DFT results

Ca$_2$PtP (space group Amm2, no. 38) was studied in BEEF-vdW, where its density of states N(E) averaged over approximately E$_F$ ± 0.2 eV equals 0.693 states/eV per atom and its mean carrier speed at the Fermi energy equals 2.588 10⁵ m/s.
LuCoSi (space group P4/nmm) was studied in r²SCAN, where its density of states N(E) averaged over approximately E$_F$ ± 0.2 eV equals 0.584 states/eV per atom.
Within HISS, RhGa (space group Pm-3m, no. 221) (on the lattice of CoGa) is found to have a density of states N(E) averaged over approximately E$_F$ ± 0.2 eV of 0.166 states/eV per atom and a mean carrier speed at the Fermi energy of 8.234 10⁵ m/s.
tetragonal MgCuO2 (space group P4/mmm, no. 123) was studied in BLYP, where its density of states N(E) averaged over approximately E$_F$ ± 0.2 eV equals 0.185 states/eV per atom, its mean carrier speed at the Fermi energy equals 6.334 10⁵ m/s, its C$_{11}$ equals 324.3 GPa, its C$_{12}$ equals 199.5 GPa, its C$_{13}$ equals -2.96 GPa and its C$_{33}$ equals 211.7 GPa.
Within SG4, Cu3Sn2S2 (space group R-3m) (on the lattice of Pd3Sn2S2) (remark: doubtful) is found to have a density of states N(E) averaged over approximately E$_F$ ± 0.2 eV of 0.471 states/eV per atom.
VAu$_3$Cu$_2$ (space group P4/mmm, no. 123) (on the lattice of VPd3Cu2) was studied in HISS+SOC, where its density of states N(E) averaged over approximately E$_F$ ± 0.2 eV equals 0.391 states/eV per atom.
In$_2$Te (space group P-3m1, no. 164) was studied in r2SCAN+D3(BJ), where its density of states N(E) averaged over approximately E$_F$ ± 0.2 eV equals 0.297 states/eV per atom.
Zr$_2$Ta$_2$Rh (space group I4/mmm, no. 139) was studied in r2SCAN+D3(BJ)-ATM, where its density of states N(E) averaged over approximately E$_F$ ± 0.2 eV equals 0.944 states/eV per atom, its Drude plasma energy ħω_p averaged over directions equals 4.575 eV, its bare in-plane plasma frequency ω$_p$,ab equals 5.187 eV, its c-axis Drude plasma frequency equals 2.996 eV, its direction-averaged ρλ equals 9.768 10⁻¹⁶ Ω m² and its basal-plane ρλ equals 7.886 10⁻¹⁶ Ω m².
WPd2 (space group Immm) was studied in HSE06, where its density of states N(E) averaged over approximately E$_F$ ± 0.2 eV equals 0.409 states/eV per atom, its mean carrier speed at the Fermi energy equals 6.645 10⁵ m/s, its G$_H$ equals 119.8 GPa, its Hill Young's modulus E$_H$ equals 312.6 GPa, its Voigt-Reuss-Hill Poisson ratio ν$_{VRH}$ equals 0.305 and its longitudinal wave speed c$_L$ in a polycrystal equals 5.348 km s⁻¹.
WRh$_3$ (space group P6$_3$/mmc, no. 194) was studied in HISS+SOC, where its density of states N(E) averaged over approximately E$_F$ ± 0.2 eV equals 0.545 states/eV per atom.
ordered TiNiCuIn$_{0.5}$Al$_{0.5}$ (space group P-4m2, no. 115) was studied in HSE06, where its density of states N(E) averaged over approximately E$_F$ ± 0.2 eV equals 0.348 states/eV per atom.
Within vdW-DF3-opt2, Pt$_4$ZnGe$_2$ (space group P4/mmm, no. 123) is found to have a density of states N(E) averaged over approximately E$_F$ ± 0.2 eV of 0.311 states/eV per atom.
TiPt2Se4Te2 (space group P-3m1) (-1% uniaxial strain along [11-20]) was studied in r2SCAN+D3(BJ), where its density of states N(E) averaged over approximately E$_F$ ± 0.2 eV equals 0.294 states/eV per atom, its electron spin polarization in an energy window around E$_F$ equals 61.94 %, its maximum site-projected spin moment equals 0.265 Bohr magnetons, its energy difference ΔE with respect to the unstrained lattice equals 0.748 meV per atom and its σ (uniaxial, tension positive) equals -1.066 GPa.
Within WC, ZrNiAl (space group P6$_3$/mmc, no. 194) is found to have a density of states N(E) averaged over approximately E$_F$ ± 0.2 eV of 0.539 states/eV per atom.
Within MS1, TiMo$_3$ (space group Cmcm, no. 63) is found to have a density of states N(E) averaged over approximately E$_F$ ± 0.2 eV of 0.720 states/eV per atom.
Ag$_2$ScGe (space group P4/mmm, no. 123) was studied in r²SCAN, where its density of states N(E) averaged over approximately E$_F$ ± 0.2 eV equals 0.532 states/eV per atom, its Drude plasma energy ħω_p averaged over directions equals 5.441 eV, its bare in-plane plasma frequency ω$_p$,ab equals 5.149 eV, its c-axis Drude plasma frequency equals 5.982 eV, its direction-averaged ρλ equals 10.99 10⁻¹⁶ Ω m² and its basal-plane ρλ equals 12.97 10⁻¹⁶ Ω m².
Within r2SCAN+SOC, LaZnAl (space group Imma, no. 74) is found to have a density of states N(E) averaged over approximately E$_F$ ± 0.2 eV of 0.544 states/eV per atom.
SrCaCuGa (space group R3m, no. 160) was studied in r2SCAN+rVV10, where its density of states N(E) averaged over approximately E$_F$ ± 0.2 eV equals 0.750 states/eV per atom and its mean carrier speed at the Fermi energy equals 3.931 10⁵ m/s.
Within MGGAC, face-centered cubic Ir (-1.5% uniaxial strain along [111]) is found to have a density of states N(E) averaged over approximately E$_F$ ± 0.2 eV of 0.882 states/eV per atom, a mean carrier speed at the Fermi energy of 8.023 10⁵ m/s, a Drude plasma energy ħω_p averaged over directions of 10.64 eV, a bare in-plane plasma frequency ω$_p$,ab of 10.62 eV, a c-axis Drude plasma frequency of 10.68 eV and a direction-averaged ρλ of 3.793 10⁻¹⁶ Ω m². Experimentally, Ir (Fm-3m) has a product of resistivity and mean free path of 3.8 10⁻¹⁶ Ω m² (film, 295 K, by Fuchs' model, Fuchs-Sondheimer fit of resistivity against thickness).
Within MGGAC, 1T-VSe$_2$ (+1% uniaxial strain along [0001]) is found to have a density of states N(E) averaged over approximately E$_F$ ± 0.2 eV of 0.514 states/eV per atom, a mean carrier speed at the Fermi energy of 1.971 10⁵ m/s, an electron spin polarization in an energy window around E$_F$ of 84.84 % and a maximum site-projected spin moment of 1.381 Bohr magnetons.
Au$_2$Ag$_3$ (space group R-3m, no. 166) was studied in HSE06, where its density of states N(E) averaged over approximately E$_F$ ± 0.2 eV equals 0.232 states/eV per atom.
Ti6PdAs2 (space group P-62m) was studied in PBEsol, where its density of states N(E) averaged over approximately E$_F$ ± 0.2 eV equals 0.794 states/eV per atom, its G$_H$ equals 76.70 GPa, its Hill Young's modulus E$_H$ equals 196.5 GPa, its C$_{11}$ equals 255.3 GPa, its C$_{12}$ equals 108.8 GPa and its C$_{13}$ equals 104.9 GPa.
Nb$_2$TiSiC$_4$ (space group P3m1, no. 156) (+2.4% uniaxial strain along [11-20], other dimensions held) was studied in MS1, where its density of states N(E) averaged over approximately E$_F$ ± 0.2 eV equals 0.446 states/eV per atom, its energy difference ΔE with respect to the unstrained lattice equals 6.203 meV per atom and its σ (uniaxial, tension positive) equals 6.504 GPa.
Within r²SCAN, Sr$_3$ZnO (space group Pm-3m, no. 221) is found to have a density of states N(E) averaged over approximately E$_F$ ± 0.2 eV of 0.869 states/eV per atom.
NbRuIrCo (space group Pmmm, no. 47) was studied in MGGAC, where its density of states N(E) averaged over approximately E$_F$ ± 0.2 eV equals 0.716 states/eV per atom and its mean carrier speed at the Fermi energy equals 4.445 10⁵ m/s.
TaRuFe$_4$ (space group F-43m, no. 216) was studied in AM05, where its density of states N(E) averaged over approximately E$_F$ ± 0.2 eV equals 1.303 states/eV per atom, its electron spin polarization in an energy window around E$_F$ equals -3.47 % and its maximum site-projected spin moment equals 1.459 Bohr magnetons.
Hf3TiIn (space group Imm2) (+3% uniaxial strain along [100]) was studied in N12, where its density of states N(E) averaged over approximately E$_F$ ± 0.2 eV equals 1.346 states/eV per atom, its energy difference ΔE with respect to the unstrained lattice equals 4.690 meV per atom and its σ (uniaxial, tension positive) equals 1.993 GPa.
Sc4NiIr3 (space group I4/mmm) was studied in LDA, where its density of states N(E) averaged over approximately E$_F$ ± 0.2 eV equals 0.435 states/eV per atom.
Al$_5$N$_2$P$_2$Sb (space group R3m, no. 160) (+0.75% uniaxial strain along [11-20]) was studied in PBEsol (remark: doubtful), where its density of states N(E) averaged over approximately E$_F$ ± 0.2 eV equals 0.186 states/eV per atom.
Within PBEsol, ZnScIrPt (space group F-43m, no. 216) is found to have a density of states N(E) averaged over approximately E$_F$ ± 0.2 eV of 0.319 states/eV per atom, a mean carrier speed at the Fermi energy of 4.176 10⁵ m/s, a C$_{11}$ of 182.2 GPa, a C$_{12}$ of 191.1 GPa, a C$_{44}$ of 101.3 GPa and a Drude plasma energy ħω_p averaged over directions of 3.681 eV.
Within r2SCAN+D4, ordered In$_2$S$_{0.5}$Se$_{1.5}$Te (space group R3m, no. 160) (on the lattice of Sb4SSe3Te2) is found to have a density of states N(E) averaged over approximately E$_F$ ± 0.2 eV of 0.150 states/eV per atom.
Within SCAN, WIr$_2$Ni (space group I4/mmm, no. 139) is found to have a density of states N(E) averaged over approximately E$_F$ ± 0.2 eV of 0.886 states/eV per atom and a mean carrier speed at the Fermi energy of 3.614 10⁵ m/s.